formula  symmetry  system  experiment  functional  remark  result
ordered AlP0.6As0.4  R3m  -  -  DFT-PBE  -  a-axis lattice constant 3.956 Å; unit-cell edge length c 48.46 Å; ρ 2.865 g/cm³; average nearest-neighbour interatomic distance 2.402 Å; smallest interatomic separation 2.385 Å
hausmannite (Mn3O4)  -  -  a = 5.765, c = 9.442 Å (diffraction)  DFT-r2SCAN  not the ground state  a-axis lattice constant 5.799 Å; unit-cell edge length c 9.420 Å
MoPt2  -  (001)-oriented film, about 12 Å thick  -  DFT-PBEsol  -  a-axis lattice constant 2.743 Å; length of lattice vector b 3.934 Å; average nearest-neighbour interatomic distance 2.696 Å; vertical height h between the lowest and highest atoms 10.84 Å
Mn2PdNi  P4/mmm  -  -  DFT-PBEsol  -  a-axis lattice constant 2.865 Å; unit-cell edge length c 6.382 Å; ρ 8.717 g/cm³; average nearest-neighbour interatomic distance 2.541 Å; smallest interatomic separation 2.502 Å
TaNbO5  Pmn2_1  -  -  DFT-PBEsol  -  a-axis lattice constant 3.824 Å; length of lattice vector b 3.898 Å; unit-cell edge length c 12.93 Å; ρ 6.099 g/cm³; average nearest-neighbour interatomic distance 1.876 Å; smallest interatomic separation 1.797 Å
tetragonal WSi2  -  -  a = 3.211 Å (tetragonal), density 9.87 g/cm³ (tetragonal, theoretical density)  DFT-PBEsol  -  a-axis lattice constant 3.202 Å; unit-cell edge length c 7.818 Å; ρ 9.945 g/cm³; average nearest-neighbour interatomic distance 2.596 Å; smallest interatomic separation 2.589 Å
ordered In0.75Ga0.25Se0.75S0.25  P3m1  Hg substituting for Ga (HgGa), under -1.6% of biaxial strain in the (0001) plane (on the ordered crystal's own axes), 1 in 4  -  PBE+D3(BJ)  -  a-axis lattice constant 3.863 Å; unit-cell edge length c 16.30 Å; ⟨dNN⟩ (dopant site, 4-fold coordination) 2.687 Å; volumetric strain based on volume per atom -1.154 %
Pb4S2SeTe  R3m  As substituting for Se, 1 in 4  -  DFT-PBE  -  a-axis lattice constant 4.360 Å; unit-cell edge length c 43.02 Å; ⟨dNN⟩ (dopant site, 6-fold coordination) 3.015 Å; volumetric strain based on volume per atom -0.846 %